{"compound": "orthorhombic Pb3GeO8", "space_group": "Immm", "method": "hybrid DFT (HSE06)", "calculated minimum direct energy gap [eV]": 0.46}
{"compound": "ZnNiSi2O6", "space_group": "C2/c", "method": "hybrid DFT (HSE06)", "calculated minimum direct energy gap [eV]": 5.26}
{"compound": "trigonal AlSiCN", "space_group": "P3m1", "method": "DFT (r2SCAN)", "calculated minimum direct energy gap [eV]": 4.78}
{"compound": "orthorhombic InYBa2Se5", "space_group": "Cmc21", "measured": "band gap 2.31 eV (powder, diffuse reflectance)", "method": "hybrid DFT (HSE06)", "calculated minimum direct energy gap [eV]": 2.04, "calculated SOC-corrected band gap [eV]": 1.92}
{"compound": "orthorhombic AlCdCuTe3", "space_group": "C2221", "method": "hybrid DFT (HSE06)", "calculated minimum direct energy gap [eV]": 1.89, "calculated SOC-corrected band gap [eV]": 1.65, "mass per unit volume [g/cm^3]": 5.39, "signed distance to the hull of all other phases (positive above) [meV/atom]": 14}
{"compound": "tetragonal VMg2O4", "space_group": "I41/amd", "measured": "VMg2O4 (spinel, Fd-3m): density 3.66 g/cm³ (X-ray density)", "method": "hybrid DFT (HSE06)", "calculated minimum direct energy gap [eV]": 2.36, "mass per unit volume [g/cm^3]": 3.78, "signed distance to the hull of all other phases (positive above) [meV/atom]": 70}
{"compound": "SiTeSe", "space_group": "P21/c", "method": "hybrid DFT (HSE06)", "calculated minimum direct energy gap [eV]": 2.52}
{"compound": "cubic Rh2ZnO4", "space_group": "Fd-3m", "measured": "optical gap 2.1 eV (absorption onset, p-type)", "method": "hybrid DFT (HSE06)", "calculated minimum direct energy gap [eV]": 2.90}
{"compound": "Rb2AuI4", "space_group": "Cmmm", "method": "hybrid DFT (HSE06)", "calculated minimum direct energy gap [eV]": 0.75}
{"compound": "monoclinic MnNiY2O6", "space_group": "P21/c", "method": "hybrid DFT (HSE06)", "calculated minimum direct energy gap [eV]": 3.33}
{"compound": "tetragonal ordered ZnSe0.5S0.5", "space_group": "P-4m2", "method": "hybrid DFT (HSE06)", "calculated minimum direct energy gap [eV]": 2.76, "calculated SOC-corrected band gap [eV]": 2.66}
{"compound": "orthorhombic WTlSbO6", "space_group": "Ima2", "method": "hybrid DFT (HSE06)", "calculated minimum direct energy gap [eV]": 4.40}
{"compound": "tetragonal ordered In0.75Al0.25Sb", "space_group": "I-42m", "method": "hybrid DFT (HSE06)", "calculated minimum direct energy gap [eV]": 0.84}
{"compound": "orthorhombic Al4SrO7", "space_group": "Pnma", "measured": "Al4SrO7 (C2/c): optical gap 5.11 eV (powder, doped with 15% Dy3+, combustion synthesis, UV absorption)", "method": "hybrid DFT (HSE06)", "calculated minimum direct energy gap [eV]": 5.79, "calculated SOC-corrected band gap [eV]": 5.75}
{"compound": "Mg4Nb2O9", "space_group": "P-3c1", "method": "hybrid DFT (HSE06)", "calculated minimum direct energy gap [eV]": 5.28}
{"compound": "rhombohedral Cu3YTe3", "space_group": "R-3", "measured": "Cu3YTe3 (trigonal, P-3): band gap 0.72 eV (thermal gap from conductivity)", "method": "hybrid DFT (HSE06)", "calculated minimum direct energy gap [eV]": 1.79}
{"compound": "monoclinic SnHgAg2Se2S2", "space_group": "C2", "method": "hybrid DFT (HSE06)", "calculated minimum direct energy gap [eV]": 0.84}
{"compound": "marcasite LiO2", "space_group": "Pnnm", "method": "hybrid DFT (HSE06)", "calculated minimum direct energy gap [eV]": 2.38}
{"compound": "Lu2CdO4", "space_group": "Pnma", "method": "hybrid DFT (HSE06)", "calculated minimum direct energy gap [eV]": 3.39}
{"compound": "Mg3ZnO4", "space_group": "Pm-3m", "method": "hybrid DFT (HSE06)", "calculated minimum direct energy gap [eV]": 5.40}
{"compound": "RbLaTa2O7", "space_group": "P4/mmm", "method": "hybrid DFT (HSE06)", "calculated minimum direct energy gap [eV]": 4.07, "mass per unit volume [g/cm^3]": 6.84, "signed distance to the hull of all other phases (positive above) [meV/atom]": 16}
{"compound": "orthorhombic Ti2SrBa2O7", "space_group": "Fmm2", "method": "hybrid DFT (HSE06)", "calculated minimum direct energy gap [eV]": 4.05, "calculated SOC-corrected band gap [eV]": 3.82, "mass per unit volume [g/cm^3]": 5.70, "signed distance to the hull of all other phases (positive above) [meV/atom]": 21}
{"compound": "orthorhombic CdNdCsTe3", "space_group": "Cmcm", "method": "hybrid DFT (HSE06)", "remark": "4f levels left out", "calculated minimum direct energy gap [eV]": 2.22}
{"compound": "CdZn4Te5", "space_group": "I-4m2", "method": "hybrid DFT (HSE06)", "calculated minimum direct energy gap [eV]": 2.08}